Calculated properties

Crystal  Symmetry  System  experiment  Theory  Remark  Result
Na2ClBr  R-3m  -  -  SevenNet-0 (machine-learned potential)  -  elastic constant C44 13.38 GPa; Poisson's ratio (Hill average) 0.264; longitudinal speed of sound in a polycrystal 3.740 km/s; transverse speed of sound in a polycrystal 2.117 km/s; elastic Debye temperature 239.0 K
TiVGe2Si2  F222  -  -  DFT (PBEsol)  -  volume 14 Å³/atom
tetragonal S4 Ta1  P4/mcc  -  -  r2SCAN meta-GGA  -  density 5.469 g/cm³; mean distance to the nearest neighbour 2.248 Å; lattice constant a 5.529 Å; lattice constant c 6.142 Å; mean distance from the S site to its 5 nearest neighbours 2.618 Å
trigonal Cr1 P3 Ta1 W1  P3m1  on the lattice of TaWMoP3  -  DFT-LDA  -  mean distance to the nearest neighbour 2.428 Å; mean distance from the Cr site to its 6 nearest neighbours 2.357 Å
rhombohedral As3 Ga1 In3 P1  R3m  -  -  DFT (PBE)  -  energy of formation -0.2 eV/atom
monoclinic N4 Nb1 Ru2 V1  Cm  -  -  PET-OMAD-S (machine-learned potential)  -  volume 10 Å³/atom
β-brass (CuZn)  Pm-3m  -  formation enthalpy -23 kJ/mol  r2SCAN meta-GGA  -  energy of formation -0.1 eV/atom
monoclinic Cd2 Se3 Te1 Zn2  Pm  -  -  PBE+U  -  mean electron mass 0.09 m_e
3C-SiC  F-43m  -  -  GFN1-xTB (tight binding)  -  energy relative to the P3m1 structure -17.96 meV/atom
Pt1 Se4 Sn1  -  2D sheet, +0.5% biaxial strain in its plane  -  DFT (PBEsol)  -  ionization energy 5.5 eV
PbCaF4  R-3m  -  -  PBE+D3(BJ)  -  volume 16 Å³/atom
cubic Hg1 Li3  Pm-3m  -  Hg1 Li3 (Fm-3m): volume 17.65 Å³/atom (diffraction)  DFT (PBEsol)  -  volume 17 Å³/atom
Cd2SSe  -  sheet  -  DFT (PBE)  doubtful  electron affinity 4.6 eV
Ba4Zn2AsPBi2  Cm  -  -  DFT (PBE)  doubtful  hole mass (harmonic mean over directions) 0.277 m_e
monoclinic Al1 As2 In5 P4  Cm  +1% biaxial strain in the (001) plane  -  PET-MAD-S 1.6 (machine-learned potential)  -  volume 26 Å³/atom
Mg7V  I4/mmm  -  -  LAK  -  density of states within about 0.4 eV of the Fermi level 0.435 states/eV per atom; largest spin moment on one atom 2.775 μB
rutile MgF2  -  -1.5% uniaxial strain along [100]  -  WC  -  energy relative to the unstrained cell 0.279 meV/atom; uniaxial stress, positive in tension -0.521 GPa
monoclinic Cu2 In2 S3 Se1  C2  -  -  DFT (PBEsol)  -  bulk modulus 72 GPa
monoclinic Hf1 Ni1 Ru2 Si4  Pm  +0.5% uniaxial strain along [001]  -  r2SCAN meta-GGA  -  longest distance from Ru to its first shell of neighbours 3.071 Å; mean transverse strain -0.232 %
trigonal Pt1 Se1 Te1  P3m1  -  -  MACE-MPA-0 (machine-learned potential)  doubtful: it includes the strain energy of another functional's geometry  energy of formation -0.4 eV/atom
cubic CsI  -  -2.4% biaxial strain in the (110) plane  unstrained CsI (Pm-3m): density 4.525 g/cm³ (single crystal, 298 K)  DFT (PBE)  -  density 4.366 g/cm³; mean distance to the nearest neighbour 3.947 Å; shortest distance from I to its first shell of neighbours 3.947 Å; longest distance from I to its first shell of neighbours 4.063 Å; strain normal to the (110) plane 1.844 %
V6AlSb  Pm-3  +1.5% biaxial strain in the (111) plane  -  PET-OMat-S (machine-learned potential)  -  volume 15 Å³/atom
B2 TiAu  -  -  volume 17.23 Å³/atom (diffraction)  DFT (PBE)  -  volume 18 Å³/atom
orthorhombic Si8 Ta1 Ti2 Zr1  C222  -  -  DFT (PBE)  -  energy of formation -0.5 eV/atom